Computed values

CGaTi2 MAX phase, -1.2% uniaxial strain along [0001] / r2SCAN / cell parameter a 3.078 Å / c lattice constant 13.20 Å / theoretical density 5.442 g/cm³ / average nearest-neighbor distance 2.282 Å / distance from gallium to the closest atom in its first coordination shell 2.799 Å / longest Ga bond length in the first coordination shell 3.078 Å [expt.: unstrained CGaTi2 (MAX phase, P63/mmc): a = 3.07, c = 13.52 Å]
Ge3Si6Sn (#44) / HSE06 / calculated minimum direct band gap 0.706 eV
CsAgS3 (C2/c), -1% biaxial strain in the (001) plane / HSE06 / calculated minimum direct band gap 2.743 eV / directionally averaged hole effective mass (harmonic mean) 2.777 m_e / strain energy per atom 0.568 meV per atom / ⟨σ_∥⟩ (tension positive) -0.155 GPa
FeHf2Si (#38) / r2SCAN / average nearest-neighbor distance 2.553 Å / cell parameter a 3.811 Å / unit-cell parameter b 3.519 Å / c lattice constant 9.878 Å / min. NN distance for Fe 2.439 Å
AgCl6Cs2Ir (#225) / SCAN (remark: doubtful: it includes the strain energy of another functional's geometry) / formation enthalpy -1.38 eV atom⁻¹
Al2Ni4SnY (#166) / LDA / electronic density of states near the Fermi level (within about 0.2 eV) 0.633 states/eV per atom
RuPd2Au6 (Immm) / PET-OMat-S (machine-learned potential) / V/N 16.9 Å³/atom
C2GeSi7 (#160), -0.5% biaxial strain in the (11-20) plane / r2SCAN / cell parameter a 3.562 Å / c lattice constant 44.26 Å / theoretical density 2.992 g/cm³ / average nearest-neighbor distance 2.114 Å / distance from germanium to the closest atom in its first coordination shell 1.990 Å / longest Ge bond length in the first coordination shell 2.152 Å
Cu5Cd2Al (I4/mmm) / PBEsol / formation enthalpy -0.06 eV atom⁻¹
Sc2CuAl3 (P3m1), on the lattice of Sc2CuGa3 / HSE06 / calculated E_g 0.00 eV
As3Ge2Hg2P (#7) / mBEEF (remark: doubtful: it includes the strain energy of another functional's geometry) / formation enthalpy -0.01 eV atom⁻¹
Au4Ti (#87), +1% biaxial strain in the (001) plane / LDA (remark: doubtful: the average over energy may be far from the value at the Fermi level itself, and can even change the other way) / electronic density of states near the Fermi level (within about 0.2 eV) 0.636 states/eV per atom
GeHfO3 (Pm-3m), at 12 GPa / r2SCAN / electron effective mass m* 0.29 m_e
C36H22Br3N10 (#2) / r²SCAN+D4 / net magnetization 0.01 μ_B/atom
GaMoRh6 (#123) / HSE06 / lowest q = 0 optical phonon frequency ν_opt (minus sign if imaginary) 117.4 cm-1
AuBiIn2Se2 (#119) / r²SCAN+SOC / formation enthalpy -0.22 eV atom⁻¹
Bi2Sc2SeTe (#99) / LDA (remark: doubtful: it includes the strain energy of another functional's geometry) / formation enthalpy -0.83 eV atom⁻¹
Ta2MoSi2 (P4/mbm) / PBEsol (remark: without LO-TO splitting) / ω_max(Γ) 475 cm-1
C3HBrTe3 (#14), at 4 GPa / HSEsol+SOC / calculated E_g 1.01 eV
Ag6Sn2Sr (#123) / SevenNet-l3i5 (machine-learned potential) (remark: doubtful: it relaxed to a cell whose proportions differ from the given one's by over 8%) / second-order elastic constant C44 20.90 GPa / Poisson's ratio (Voigt–Reuss–Hill average) 0.381 / polycrystalline P-wave velocity 3.042 km/s / polycrystalline transverse sound velocity 1.336 km/s / θ_D from elastic constants 158.4 K
Al4Ni3Ru (#123) / PBEsol / V/N 12.1 Å³/atom
cubic BaZrO3 (Pm-3m) / MACE-MPA-0 (machine-learned potential) / V/N 15.4 Å³/atom [expt.: volume 14.73 Å³/atom (diffraction)]
O5SnW (#5) / LDA / electron effective mass m* 1.21 m_e
SnS2 (Fd-3m), at 3 GPa / LDA / electron effective mass m* 0.38 m_e